DFT results

rVV10 gives NiCu2Al (space group F-43m) (at 6 GPa) a cell volume per atom of 11.8 A^3/atom.
PBEsol gives SnZnTe2 (space group R-3m) a cell volume per atom of 27.2 A^3/atom.
PBE gives AlCu (space group P4/mmm) a cell volume per atom of 13.5 A^3/atom. In experiments on AlCu (C2/m), the volume is 14.03 Å³/atom (diffraction).
PBE predicts that Hf3Ti5N8 (space group Pmmm) (+1.6% uniaxial strain along [100]) has a cell volume per atom of 10.6 A^3/atom.
PET-OMAD-S (machine-learned potential) predicts that Ba2TiNbS6 (space group P-3m1) has a cell volume per atom of 22.3 A^3/atom.
PBEsol gives A15 Mo3Ga (+1.2% biaxial strain in the (110) plane) a cell volume per atom of 15.1 A^3/atom. Experiment gives unstrained Mo3Ga (Pm-3n) a volume of 15.05 Å³/atom (35 K, diffraction).
PBEsol gives TlAuSe (space group P4/mmm) (at 15 GPa) a cell volume per atom of 22.5 A^3/atom.
PBE gives zirconium titanate (ZrTiO4) (space group Cmmm) (+1.5% uniaxial strain along [001]) a cell volume per atom of 11.9 A^3/atom.
PBE gives LaLu2ScO6 (space group P3m1) a cell volume per atom of 13.3 A^3/atom.
SCAN predicts that bismuth antimonide (BiSb) (space group R3m) (+4.5% uniaxial strain along [0001]) has a cell volume per atom of 33.3 A^3/atom.
GFN1-xTB (tight binding) gives Bi2TeSe (space group P3m1) a cell volume per atom of 28.7 A^3/atom.
PET-OMAD-S (machine-learned potential) gives alpha-quartz SiO2 (space group P3121) (+2.25% biaxial strain in the (0001) plane) a cell volume per atom of 13.4 A^3/atom. In the lab, unstrained SiO2 (P3221) shows a volume of 12.55 Å³/atom (diffraction).
SevenNet-l3i5 (machine-learned potential) gives In4Al2N3As3 (space group P3m1) a cell volume per atom of 20.1 A^3/atom.
r²SCAN+SOC predicts that LaIrSi3 (space group I4mm) (-1% biaxial strain in the (001) plane) has a cell volume per atom of 17.9 A^3/atom. Experiment gives unstrained LaIrSi3 (I4mm) a volume of 18.04 Å³/atom (diffraction).
PBE predicts that PtNi3SiGe3 (space group Pm) (-1% biaxial strain in the (001) plane) has a cell volume per atom of 14.2 A^3/atom.
PBEsol predicts that MgCdSn2O6 (space group Pmn2_1) has a cell volume per atom of 11.6 A^3/atom.